First-principles data

compound; space group; case; expt.; method; result
In2AlSb3; Cm, no. 8; -; -; mBJ; directionally averaged hole effective mass (harmonic mean) 0.173 m_0
TlMnF3; Pm-3m, no. 221; +2% uniaxial strain along [001]; unstrained TlMnF3 (Pm-3m): ordered moment = 4.9 μB (for Mn, neutron powder diffraction); LDA+U; "directionally averaged hole effective mass (harmonic mean) 3.166 m_0; highest spin moment of any atom 4.515 μB"